Computed values

MoLiP2O8 (No. 14), -1.5% uniaxial strain along [100] / CHGNet 0.3.0 (machine-learned potential) / cell volume per atom: 12.6 Å^3/atom
GaInN2 (No. 115), -0.5% biaxial strain in the (001) plane / r²SCAN+D4 / cell volume per atom: 13.2 Å^3/atom
BiAsTe (P3m1) / PBE+D3(BJ) / cell volume per atom: 28.8 Å^3/atom
wurtzite lanthanum mononitride (No. 186) / MACE-MPA-0 (machine-learned potential) (remark: doubtful: it relaxed to a cell whose proportions differ from the given one's by over 8%) / cell volume per atom: 21.7 Å^3/atom [observed: LaN (Fm-3m): volume 18.62 Å³/atom (diffraction)]
PbZn2Te3 (No. 156) / DFT (LDA) / cell volume per atom: 31.4 Å^3/atom
AlPtTa6 (No. 200) / MACE-MPA-0 (machine-learned potential) / cell volume per atom: 17.1 Å^3/atom
W3Zr3C5 (No. 8) / DFT-r2SCAN / cell volume per atom: 12.5 Å^3/atom
AlBP2 (No. 156) / DFT-PBEsol / cell volume per atom: 15.8 Å^3/atom
Mo5Hf2N7 (No. 12) / DFT-PBE / cell volume per atom: 10.9 Å^3/atom
Cu4ICl3 (No. 215), -3% biaxial strain in the (111) plane / MACE-MPA-0 (machine-learned potential) / cell volume per atom: 21.4 Å^3/atom
PdCuAgSb (No. 216) / LAK / cell volume per atom: 18.2 Å^3/atom
OsMgSrO4 (No. 107) / DFT-PBEsol / cell volume per atom: 12.5 Å^3/atom
Cd2SeTe (No. 160) / bond-order (force field) / cell volume per atom: 30.7 Å^3/atom
ScZnAlC2 (P-4m2) / DFT-PBE / cell volume per atom: 13.6 Å^3/atom
IrSn4 (Ccce) / PET-OMat-S (machine-learned potential) / cell volume per atom: 23.7 Å^3/atom [observed: IrSn4 (I41/acd): volume 22.66 Å³/atom (diffraction)]
Sn2Au2CuMn3 (No. 38), +2% uniaxial strain along [100] / vdW-DF-C09 / cell volume per atom: 16.2 Å^3/atom
cubic gallium(III) antimonide, -3% biaxial strain in the (111) plane / DFT-PBE / cell volume per atom: 28.6 Å^3/atom
GaIn4Sb5 (No. 44) / DFT-r2SCAN / cell volume per atom: 33.9 Å^3/atom
NbScLaNaO6 (No. 12), +1% uniaxial strain along [100] / PET-OMAD-S+D3(BJ) (machine-learned potential) / cell volume per atom: 12.5 Å^3/atom
zirconium(IV) sulfide (ZrS2) (No. 14), -1.2% biaxial strain in the (001) plane / GFN1-xTB (tight binding) / cell volume per atom: 20.9 Å^3/atom
c-elemental silicon / Tersoff (force field) / cell volume per atom: 20.0 Å^3/atom [observed: volume 20.02 Å³/atom (298 K, diffraction)]
Fe8CuNi3 (P-3m1) / EAM (force field) / cell volume per atom: 11.5 Å^3/atom
MoTiN2 (No. 194), +2% biaxial strain in the (0001) plane / DFT (LDA) / cell volume per atom: 9.7 Å^3/atom
In2Ga3As5 (R3m), -2% biaxial strain in the (0001) plane / PET-OMat-S (machine-learned potential) / cell volume per atom: 25.4 Å^3/atom
InScN2 (No. 166) / DFT-PBE / cell volume per atom: 12.3 Å^3/atom
AlGa3N4 (No. 156), +0.5% biaxial strain in the (0001) plane / GFN1-xTB (tight binding) / cell volume per atom: 12.9 Å^3/atom
Pt3NiGeSi3 (No. 6) / PET-OMat-S (machine-learned potential) / cell volume per atom: 14.9 Å^3/atom
InCuLiS3 (No. 44) / DFT-PBE / cell volume per atom: 19.3 Å^3/atom
AlGaSc2O6 (No. 187) / MACE-MPA-0 (machine-learned potential) / cell volume per atom: 11.0 Å^3/atom
xenotime-type lutetium orthophosphate, at 10 GPa / PBE+D3 / cell volume per atom: 11.0 Å^3/atom [observed: LuPO4 (I41/amd) at ambient pressure: volume 11.40 Å³/atom (diffraction)]
Fe2YSiC (No. 63) / DFT-PBE / cell volume per atom: 13.2 Å^3/atom
BC8 germanium / PET-OMat-S (machine-learned potential) / cell volume per atom: 21.8 Å^3/atom [observed: Ge (Fd-3m): volume 22.64 Å³/atom (298 K, diffraction)]